Simulation summary

Compound; Symmetry; Case; Theory; Remark; Result; experiment
monoclinic Tl2HSBr; P21/m; -1% uniaxial strain along [100]; r²SCAN; -; "lowest zone-center optical phonon frequency (negative if imaginary) 23.43 1/cm; ε_∞ (isotropic average) 5.662; orientationally averaged refractive index in the long-wavelength limit 2.379"; -
Ti2NiAu; P4mm; -; LDA; -; lowest zone-center optical phonon frequency (negative if imaginary) 132.6 1/cm; -
rhombohedral ScYO2; R-3m; -; LDA; -; lowest zone-center optical phonon frequency (negative if imaginary) 91.42 1/cm; -
orthorhombic Ir6Zn3Al2Ga; Immm; +2.4% shear strain between [001] and [010]; PBEsol; -; lowest zone-center optical phonon frequency (negative if imaginary) 81.11 1/cm; -
tetragonal SrTi2C2; I4/mmm; -; HSE06; -; lowest zone-center optical phonon frequency (negative if imaginary) 26.93 1/cm; -
Ti2Pt2Ni2InAl; P-4m2; -; MACE-MPA-0 (machine-learned potential); -; lowest zone-center optical phonon frequency (negative if imaginary) 67.09 1/cm; -
Sr4Te3; R-3m; +2% uniaxial strain along [11-20]; PBEsol; -; lowest zone-center optical phonon frequency (negative if imaginary) 37.95 1/cm; -
K2NaVO8; I-42m; -; PBEsol; -; lowest zone-center optical phonon frequency (negative if imaginary) 44.51 1/cm; -
rhombohedral YZr3Al8; R3m; -; PBEsol; -; lowest zone-center optical phonon frequency (negative if imaginary) 125.5 1/cm; -
tetragonal Nb2Pt3; I4/mmm; on the lattice of Hf2Pt3; PET-OMat-S (machine-learned potential); -; lowest zone-center optical phonon frequency (negative if imaginary) -51.65 1/cm; -
2H-WS2; P63/mmc; -; BEEF-vdW; -; lowest zone-center optical phonon frequency (negative if imaginary) 16.74 1/cm; -
rhombohedral Sn2Cd3S2Te3; R-3m; -; r²SCAN; doubtful: the cell's symmetry or starting geometry may have kept it from a lower structure; lowest zone-center optical phonon frequency (negative if imaginary) -36.86 1/cm; -
wurtzite ZnO; P63mc; +4.5% shear strain between [1-100] and [11-20]; LDA; -; lowest zone-center optical phonon frequency (negative if imaginary) 86.37 1/cm; -
CoNi3; R-3m; +0.8% biaxial strain in the (0001) plane; MACE-MPA-0 (machine-learned potential); -; lowest zone-center optical phonon frequency (negative if imaginary) 106.5 1/cm; -
indium phosphide; -; -2% biaxial strain in the (110) plane; GFN1-xTB (tight binding); -; lowest zone-center optical phonon frequency (negative if imaginary) 341.4 1/cm; -
hexagonal ScTeH; P-6m2; -; PBEsol; -; lowest zone-center optical phonon frequency (negative if imaginary) 219.2 1/cm; -
Zn2SiO4-III; Pnma; +4.5% shear strain between [001] and [010]; r²SCAN; -; lowest zone-center optical phonon frequency (negative if imaginary) 67.78 1/cm; -
trigonal In2AlN3; P-3m1; -; PBEsol; -; "lowest zone-center optical phonon frequency (negative if imaginary) 113.7 1/cm; average lattice thermal conductivity at 300 K 8.115 W m⁻¹ K⁻¹; lattice thermal conductivity perpendicular to the c axis at 300 K 7.834 W m⁻¹ K⁻¹; κ_L,c(300 K) 8.677 W m⁻¹ K⁻¹; isotopically pure lattice thermal conductivity κ_pure at 300 K, averaged over x, y and z 8.120 W m⁻¹ K⁻¹"; -
tetragonal Au2AgSn; I-4m2; -; MACE-MPA-0 (machine-learned potential); -; lowest zone-center optical phonon frequency (negative if imaginary) 53.29 1/cm; -
B2PN; P-4m2; -; r²SCAN; -; lowest zone-center optical phonon frequency (negative if imaginary) 427.9 1/cm; -
tetragonal Y4Ru3In; P4/mmm; -; PET-OMat-S (machine-learned potential); -; lowest zone-center optical phonon frequency (negative if imaginary) 70.15 1/cm; -
monoclinic Sr2ThAg2S5; C2/m; -; MACE-MPA-0 (machine-learned potential); -; lowest zone-center optical phonon frequency (negative if imaginary) 39.39 1/cm; -
LaAlO3; P63/mmc; -; r²SCAN; -; "lowest zone-center optical phonon frequency (negative if imaginary) -76.31 1/cm; ε_∞ (isotropic average) 3.765; orientationally averaged refractive index in the long-wavelength limit 1.940; birefringence Δn (n_e − n_o) -0.048"; "LaAlO3 (R-3c): refractive index = 2 (single crystal, at 611 nm); LaAlO3 (perovskite, R-3c): electronic permittivity = 4.51 (single crystal, FTIR reflectivity with factorized TO-LO fit)"
orthorhombic Hf5Cr; Cmmm; -; PBEsol; -; lowest zone-center optical phonon frequency (negative if imaginary) -101.7 1/cm; -
cubic PdSn2; Fm-3m; +3% uniaxial strain along [001]; LDA; -; lowest zone-center optical phonon frequency (negative if imaginary) 121.6 1/cm; -
cubic AcSCl; F-43m; -0.5% biaxial strain in the (111) plane; HSE06; -; lowest zone-center optical phonon frequency (negative if imaginary) 150.9 1/cm; -
MoN2; P63/mmc; at 10 GPa; PBEsol; -; "lowest zone-center optical phonon frequency (negative if imaginary) 162.0 1/cm; average lattice thermal conductivity at 300 K 145.3 W m⁻¹ K⁻¹; lattice thermal conductivity perpendicular to the c axis at 300 K 140.2 W m⁻¹ K⁻¹; κ_L,c(300 K) 155.6 W m⁻¹ K⁻¹; isotopically pure lattice thermal conductivity κ_pure at 300 K, averaged over x, y and z 212.9 W m⁻¹ K⁻¹"; -
tetragonal HfSn3O8; P-4m2; -1% uniaxial strain along [001]; r²SCAN; -; "lowest zone-center optical phonon frequency (negative if imaginary) 45.52 1/cm; ε_∞ (isotropic average) 3.781; orientationally averaged refractive index in the long-wavelength limit 1.944; birefringence Δn (n_e − n_o) 0.022"; -
orthorhombic TiNb3B4; Pmm2; -; HSE06; -; lowest zone-center optical phonon frequency (negative if imaginary) 165.7 1/cm; -
rhombohedral CsLuS2; R-3m; -; PBEsol; -; lowest zone-center optical phonon frequency (negative if imaginary) 57.05 1/cm; -
ilmenite cadmium metastannate; R-3; -1.5% uniaxial strain along [11-20]; r²SCAN; -; "lowest zone-center optical phonon frequency (negative if imaginary) 108.9 1/cm; ε_∞ (isotropic average) 4.309; orientationally averaged refractive index in the long-wavelength limit 2.076"; -
MgHg4STe4; I-4m2; +0.75% biaxial strain in the (001) plane; N12; -; lowest zone-center optical phonon frequency (negative if imaginary) 11.22 1/cm; -